Calculated properties

At the PBE+D3(BJ) level, hexagonal AlBP2 in P-6m2 (at 1.5 GPa) shows an average volume per atom of 14.3 A^3/atom.

According to r²SCAN, tetragonal HfZr4O10 in I4/m (+0.5% biaxial strain in the (100) plane) has an average volume per atom of 11.0 A^3/atom.

According to MACE-MPA-0 (machine-learned potential), LiAgTa2O6 in R3 has an average volume per atom of 11.9 A^3/atom.

At the rigid-ion Morse (force field) level, cubic SrTiO3 in Pm-3m (-1.2% uniaxial strain along [110]) shows an average volume per atom of 12.0 A^3/atom. In the lab, unstrained SrTiO3 (Pm-3m) shows a volume of 11.91 Å³/atom (diffraction).

According to PBE, tetragonal NbSiC2 in P-4m2 has an average volume per atom of 12.5 A^3/atom.

According to PET-OMat-S (machine-learned potential), cubic CsGeI3 in Pm-3m has an average volume per atom of 43.5 A^3/atom. Experiment gives CsGeI3 (R3m) a volume of 42.79 Å³/atom (293 K, diffraction).

At the PET-OMAD-S (machine-learned potential) level, monoclinic In3Ag5O4 in C2/m (at 4 GPa) shows an average volume per atom of 17.8 A^3/atom.

According to PBE+U, orthorhombic LaGd3O4Cl4 in Amm2 has an average volume per atom of 18.4 A^3/atom.

At the GFN1-xTB (tight binding) level, 4H-Ag in P63/mmc shows an average volume per atom of 18.9 A^3/atom. In the lab, it shows a volume of 18.04 Å³/atom (diffraction).

At the SCAN level, GeSi3O8 in C2 (-2.4% biaxial strain in the (001) plane) shows an average volume per atom of 13.4 A^3/atom.

At the optB88-vdW level, B2 ScAl in Pm-3m shows an average volume per atom of 19.1 A^3/atom.

According to r2SCAN+D3(BJ), orthorhombic AgF2 (-3% uniaxial strain along [100]) has an average volume per atom of 13.5 A^3/atom. As measured, unstrained AgF2 (Pbca) has a volume of 13.59 Å³/atom (diffraction).

According to revPBE, orthorhombic HfNb2O6 in C222 has an average volume per atom of 24.3 A^3/atom.

According to GFN1-xTB (tight binding), cubic W4GaS8 in F-43m (+1.5% biaxial strain in the (001) plane) has an average volume per atom of 18.1 A^3/atom.

At the r²SCAN level, tetragonal Ta2Nb2CN3 in I4/mmm (at 10 GPa) shows an average volume per atom of 10.5 A^3/atom.

At the PBE level, rutile NbO2 shows an average volume per atom of 12.0 A^3/atom. Experimentally, NbO2 (I41/a) has a volume of 11.59 Å³/atom (diffraction).

According to PBEsol, rhombohedral W3Mo3Co7 in R3m (+2% uniaxial strain along [0001]) has an average volume per atom of 12.5 A^3/atom.

At the PBE level, hexagonal Mg17La2 in P63/mmc (-3% biaxial strain in the (11-20) plane) shows an average volume per atom of 23.7 A^3/atom. Experiment gives unstrained Mg17La2 (P63/mmc) a volume of 25.05 Å³/atom (diffraction).

According to PET-OMat-S (machine-learned potential), rhombohedral PbVN2 in R-3m (at 12 GPa) has an average volume per atom of 12.0 A^3/atom.

At the r²SCAN level, orthorhombic WMoN2 in Pmc21 (-1.5% biaxial strain in the (100) plane) shows an average volume per atom of 9.9 A^3/atom.

At the MACE-MPA-0 (machine-learned potential) level, monoclinic WMo7N8 in P2/m (+2% uniaxial strain along [100]) shows an average volume per atom of 10.0 A^3/atom.

According to r²SCAN, monoclinic InBiGaAlSb4 in C2 has an average volume per atom of 34.2 A^3/atom.

According to PBEsol, 8H-ZnS (+1% biaxial strain in the (10-10) plane) has an average volume per atom of 19.5 A^3/atom. In experiments on unstrained ZnS (8-layer polytype, P63mc), the volume is 19.71 Å³/atom (diffraction).

According to PBEsol, β-Co has an average volume per atom of 10.4 A^3/atom. In the lab, Co (Fm-3m) shows a volume of 11.17 Å³/atom (diffraction).

At the r²SCAN level, Ti3CN2 in P-3m1 shows an average volume per atom of 9.7 A^3/atom.

According to PBEsol, β-MoB in Cmcm has an average volume per atom of 10.2 A^3/atom. As measured, MoB (I41/amd) has a volume of 10.23 Å³/atom (diffraction).

At the PBE level, orthorhombic CaSrHf2O6 in Pmm2 shows an average volume per atom of 14.3 A^3/atom.

At the PBEsol level, orthorhombic NbTi3Si4 in Pmmm shows an average volume per atom of 14.5 A^3/atom.

At the GFN1-xTB (tight binding) level, In7N2P3As2 in Imm2 shows an average volume per atom of 23.7 A^3/atom.

According to vdW-DF, orthorhombic SnGe2 in Pnnm has an average volume per atom of 27.0 A^3/atom.

At the PBEsol level, Hf3Fe6Sn2C in P-3m1 shows an average volume per atom of 13.4 A^3/atom.

According to PBE+D3(BJ), beta-Ga2O3 in C2/m has an average volume per atom of 10.9 A^3/atom. In the lab, it shows a volume of 10.44 Å³/atom (273 K, diffraction).